First-principles data

When LaZnSbS in R-3m, #166 is calculated with optB86b-vdW, the calculated energy of the lowest unoccupied state relative to the highest occupied state is 0.000 eV.
We ran HSE06 on a neutral nitrogen interstitial defect in AgSb3 in R-3m, #166 (52-atom cell, Sb-rich) (remark: doubtful: it includes the strain energy of another functional's geometry) and found that its defect formation enthalpy ΔHf is 1.98 eV.
When Ga substituting for Al (site 4 of 4) in CaMg3Al8 in P3m1 (1 in 24) is calculated with r²SCAN, the energy of substitution is -0.15 eV.
Experiment gives PbCl2 (Pnma) a band gap of 4.86 eV (probably a direct gap, at an unstated temperature, from optical spectra, on microcrystals embedded in NaCl). When cotunnite PbCl2(100) surface (7.7 Å film) is calculated with TPSS, the calculated electronic band gap is 3.71 eV.
We ran LDA on the (100) surface of MnCoZn2 in I4/mmm (5.5 Å film) and found that its density of states within about 0.2 eV of the Fermi energy is 0.693 states/eV per atom, its spin polarization ratio near the Fermi energy is -40.28 % and its largest local magnetic moment (spin contribution) is 3.680 Bohr magnetons.
We ran r2SCAN+D3(BJ) on a neutral gold vacancy in Au2In6Sn in P-3m1, #164 (36-atom cell, from the pure elements) (remark: doubtful: it includes the strain energy of another functional's geometry) and found that its defect formation enthalpy ΔHf is 1.38 eV.
We ran r²SCAN on cobalt on the zinc site in stannite-type Cu2ZnGeS4 (1 in 4) and found that its net spin magnetic moment per cell is 3 Bohr magnetons and its largest local magnetic moment (spin contribution) is 2.315 Bohr magnetons.
When a neutral vanadium-on-bismuth antisite (site 2 of 2) in Bi4V2O11 in P-1, #2 (34-atom cell) is calculated with BEEF-vdW, the net spin magnetic moment per cell is 1.998 Bohr magnetons and the largest local magnetic moment (spin contribution) is 1.748 Bohr magnetons.
When FeRh2S4 in I4_1/amd, #141 is calculated with PBEsol, the density of states within about 0.4 eV of the Fermi energy is 0.564 states/eV per atom.
We ran vdW-DF2 on Sc3Cu(010) surface in Immm, #71 (9.5 Å film) and found that its density of states within about 0.2 eV of the Fermi energy is 1.940 states/eV per atom.
We ran r²SCAN on Cu4In4Se5S3 in Imm2, #44 and found that its absorption edge at α = 10 μm⁻¹ is 1.663 eV, its R(589 nm) is 26.93 %, its refractive index at 589 nm is 2.905, its extinction coefficient κ (λ = 589 nm) is 0.809, its refractive index at 193 nm is 1.822 and its extinction coefficient κ (λ = 193 nm) is 1.713.
We ran r2SCAN+D3(BJ) on a neutral Ge vacancy (next to 6 Se) in Sn2Ge2S3Se5 in P3m1 (36-atom cell, from the pure elements) and found that its defect formation enthalpy ΔHf is 3.08 eV.